LDA predicts that the (110) surface of OsCoSb4 (P2/m) (8.5 Å film) has a DOS within ~0.2 eV of E_F of 0.683 states/eV per atom.
PET-MAD-S 1.6 (machine-learned potential) gives RuCuAl4 (I422) a volume of 16.2 Å^3/atom.
r2SCAN+rVV10 predicts that Se_Bi (site 2 of 2) in tetragonal YScPt2Bi2 (P-4m2) (1-in-8 replacement) (remark: doubtful) has a substitutional energy of 0.40 eV.
r²SCAN predicts that the (11-20) surface of GaAl2N3 (P-3m1) (8.7 Å film) has a computed smallest valence-to-conduction band gap at the same k-point of 0.870 eV. Measurements on GaAl2N3 (alloy, P63mc) find a band gap of 4.87 eV (film, optical transmittance and reflectance).
GGA-PBEsol gives V_Sc[0] in orthorhombic CsScBr2Cl (Cmmm) ((110)-oriented, in-plane biaxial strain of +2.25%, supercell size 30 atoms) a mean outward NN displacement Δr around the defect of 0.128 angstrom and a maximum host-atom displacement Δr_max of 0.204 angstrom.
PBEsol+D3 gives the (100) surface of orthorhombic In4GaAs5 (Imm2) (d_slab = 8.6 Å) an EA of 3.98 eV.
GGA-PBE gives the (110) surface of orthorhombic Fe2PtNi (Pmmm) (d_slab = 6.4 Å) a surface energy σ of 1.87 J/m^2.
r²SCAN predicts that rhombohedral Mg2TiSnO6 (R3) (remark: doubtful: it includes the strain energy of another functional's geometry) has an E_f of -2.80 eV per atom.
GGA-PBE predicts that P substituting for Si (site 5 of 6) in MoSi3C4 (Cm) (1 in 12) has a DOS within ~0.4 eV of E_F of 0.253 states/eV per atom.
PBE+D3 gives monoclinic Ga2AlInAs2Sb2 (Pm) a volume of 27.9 Å^3/atom.
WC gives a neutral Zn vacancy in Zn2SiO4 (I-42d) (28-atom cell, from the pure elements) a defect formation energy of 6.67 eV.
GGA-PBE predicts that the (11-20) surface of RuPdSi4 (R-3m) (4.0 Å film) has an average distance from each atom to its closest neighbor of 2.418 angstrom, a height difference between the highest and lowest nuclei in the film of 2.370 angstrom and a shortest interatomic distance of 2.336 angstrom.
GGA-PBEsol predicts that the (11-20) surface of rhombohedral MgO2 (R-3m) (d_slab = 6.3 Å) has an ionisation energy of 4.76 eV.
revPBE predicts that the (11-20) surface of trigonal MgCd2PAs (P3m1) (d_slab = 6.3 Å) (remark: doubtful: it includes the strain energy of another functional's geometry) has a surface energy σ of 0.44 J/m^2.
r²SCAN gives tetragonal Sr2SbF (P4/mmm) a computed maximum gap around the Fermi energy of 0.279 eV and a computed energy gap between occupied and unoccupied states of 0.279 eV.
GGA-PBE predicts that the (11-20) surface of hexagonal NbMoN2 (P-6m2) (d_slab = 5.8 Å) has a DOS within ~0.2 eV of E_F of 0.636 states/eV per atom.
r²SCAN gives the (100) surface of Ti3Pt2NiGe3 (I-4m2) (4.1 Å film) (remark: doubtful: it includes the strain energy of another functional's geometry) a surface energy σ of 1.87 J/m^2.
PBE+D3(BJ) predicts that the (110) surface of CuPN2 (I-42d) (6.2 Å film) has a computed bandgap of 1.52 eV.
r2SCAN+rVV10 gives triclinic Al2PO5 (P-1) a computed bandgap of 4.18 eV.
r2SCAN+rVV10 predicts that monoclinic BiSbTe3 (P2/m) (remark: doubtful: the gap is so narrow that the bands may be inverted) has a direction-averaged hole mass m_h (harmonic mean) of 0.029 m_0. When BiSbTe3 (R-3m) is measured, the hole mass is 0.14 m_e (single crystal, cyclotron mass, p-type metallic sample, Shubnikov-de Haas oscillations).
LDA predicts that monoclinic V2MoO8 (P2) has a computed bandgap of 0.45 eV.
r²SCAN predicts that the (110) surface of tetragonal TiNbC2 (P4/mmm) (d_slab = 8.8 Å) has a DOS within ~0.2 eV of E_F of 0.242 states/eV per atom.
PET-OMat-S (machine-learned potential) predicts that the (11-20) surface of trigonal WSiC2 (P3m1) (d_slab = 4.6 Å) has a surface energy σ of 1.86 J/m^2.
GGA-PBEsol gives O_i[0] in rhombohedral Cd2HgZn2S5 (R3m) (30-atom host supercell, chemical potentials taken from the elemental phases) a defect formation energy of 0.00 eV.